r²SCAN predicts that V₄NiRh₄ (I4/mmm) has a bulk elastic modulus of 218 GPa. r²SCAN gives Ta6FeIn (Pm-3) a bulk elastic modulus of 185 GPa. r²SCAN predicts that EuCu2 (Imma) has a bulk elastic modulus of 61 GPa. r²SCAN predicts that LaRh₃Zn₂ (P6/mmm) has a bulk elastic modulus of 146 GPa. r²SCAN gives Rb4Au7Sn2 (R-3m) a bulk elastic modulus of 41 GPa. r²SCAN gives LaGe (Cmcm) a bulk elastic modulus of 67 GPa. r²SCAN predicts that Zr₅NbZn₄ (P4/mmm) has a bulk elastic modulus of 113 GPa. r²SCAN predicts that Ru2AuAl3 (Cmmm) has a bulk elastic modulus of 199 GPa. r²SCAN predicts that NiAl2S4 (Imma) has a bulk elastic modulus of 92 GPa. r²SCAN predicts that YNb2Ru2 (I4/mmm) has a bulk elastic modulus of 158 GPa. r²SCAN gives Y5Si3H (P63/mcm) a bulk elastic modulus of 81 GPa. r²SCAN predicts that Mn₅Co (C2/m) has a bulk elastic modulus of 96 GPa. r²SCAN predicts that Ba2YTaO6 (Fm-3m) has a bulk elastic modulus of 151 GPa. Experiment gives Ba2YTaO6 (Fm-3m) a bulk modulus of 157 GPa (powder, synchrotron X-ray diffraction in a diamond anvil cell). r²SCAN predicts that Zr3Ni2Si4 (C2/m) has a bulk elastic modulus of 166 GPa. r²SCAN predicts that ordered CaMg₀.₇₅Zn₀.₂₅ (P4/mmm) has a bulk elastic modulus of 28 GPa. r²SCAN predicts that Sr₂Pd₄ZnAs₃ (P-4m2) has a bulk elastic modulus of 94 GPa. r²SCAN gives Y₂MgIn (Fm-3m) a bulk elastic modulus of 55 GPa. r²SCAN gives Sr2AgAu3Ge4 (P-4m2) a bulk elastic modulus of 78 GPa. r²SCAN gives BaMg₂Zn₂Ge₂ (R-3m) a bulk elastic modulus of 49 GPa. r²SCAN gives hcp Al (P63/mmc) a bulk elastic modulus of 89 GPa. Experiment gives Al (face-centred cubic, Fm-3m) a bulk modulus of 76.9 GPa (literature experiment). r2SCAN+rVV10 predicts that TcBr₃ (technetium tribromide) (Pmmn) has a bulk elastic modulus of 18 GPa. r2SCAN+rVV10 predicts that La₆SbAs₃Se₂ (C2/m) has a bulk elastic modulus of 70 GPa. r²SCAN predicts that BiMo2S2 (P21/m) has a bulk elastic modulus of 75 GPa. r²SCAN predicts that Hf₄Rh₃Zn (I4/mmm) has a bulk elastic modulus of 149 GPa. r2SCAN+rVV10 predicts that CsYbTe₄ (P4/nbm) has a bulk elastic modulus of 29 GPa. r2SCAN+rVV10 predicts that MgCd3Te4 (I-42m) has a bulk elastic modulus of 42 GPa. r2SCAN+U gives ZnNiP₂O₇ (P-1) a bulk elastic modulus of 119 GPa. r²SCAN predicts that Sc7Zr2 (Cmcm) has a bulk elastic modulus of 64 GPa. r2SCAN+rVV10 gives C₆H₉ClN₂O₆S (P2₁) a bulk elastic modulus of 22 GPa. r2SCAN+rVV10 gives C13H8ClCuN5O (P21/m) a bulk elastic modulus of 18 GPa. r²SCAN gives Ni₂ZnB (C2/m) a bulk elastic modulus of 193 GPa. r²SCAN gives TaMo₂ (I4/mmm) a bulk elastic modulus of 253 GPa.